Computed values

Formula & Symmetry & System & Method & Remark & Computed VBM–CBM gap [eV] & expt. \\
\hline
rock-salt SrO & Fm-3m & - & SCAN & - & 3.7 & band gap = 5.8 eV \\
4H-SiC & P6_3mc & (0001)-plane biaxial strain: +0.75% & HSE06@PBE & - & 3.2 & unstrained SiC (4H polytype, P63mc): band gap = 3.26 eV \\
α-PtTi & - & - & LAK & - & 0.0 & - \\
Al6Sb5As & Pm & +1.5% strain applied along the [100] axis & HSE06@PBE & - & 1.3 & - \\
CdMnSe2 & P3m1 & - & PBEsol & not the ground state; doubtful: the gap is so narrow that the bands may be crossed or inverted & 0.1 & - \\
Ti3SnPb2O9 & P4/mmm & - & PBE0 & - & 3.1 & - \\
BaSe2 & I4/mmm & - & r2SCAN+D3(BJ) & - & 1.3 & - \\
NiCdCl4 & C2/m & -1.2% strain applied along the [010] axis & PBE0 & - & 5.1 & - \\
RuTiSr2O6 & P4/mmm & at 3 GPa & HSE06 & - & 0.0 & - \\
Zr2Hf2CN3 & Imm2 & under biaxial strain of +2% in the (010) plane, other dimensions fixed & PBEsol & - & 0.0 & - \\
AlCoRuTa & P4mm & - & r2SCAN & - & 0.0 & - \\
Mo2W2ZrHf & Imm2 & - & LAK & - & 0.0 & - \\
cubic RuSe2 & - & - & HSE06 & - & 1.1 & optical gap = 1.0 eV (pyrite, polycrystal) \\
InBP2 & R3m & at 6 GPa & PBE & - & 0.0 & - \\
Zn4SSe3 & R3m & - & LAK & - & 2.5 & - \\
AlBN2 & Imm2 & - & HSE06 & - & 3.6 & - \\
MgSn3O4 & P4mm & - & HSE06 & - & 1.7 & - \\
GeSiS4 & I-4 & - & PBE0@PBE & - & 4.1 & - \\
YLaO3 & R-3c & at 2 GPa & PBE & - & 4.4 & - \\
AlCu & P-1 & +2% uniaxial strain along [001], other dimensions held & PBE & - & 0.0 & unstrained AlCu (C2/m): band gap = 0 eV (metallic, no gap) \\
ZnSiO3 & C2/m & - & PBEsol & - & 2.6 & - \\
Ni2PrSb2 & I4/mmm & - & PBE & not the ground state & 0.0 & - \\
zinc-blende ZnS & F-43m & - & PBE0@PBE & - & 4.1 & band gap = 3.6 eV (sphalerite, at Γ) \\
Al4Ag2NbMo & Pmm2 & (100)-plane biaxial strain: -2.4% & PBEsol & - & 0.0 & - \\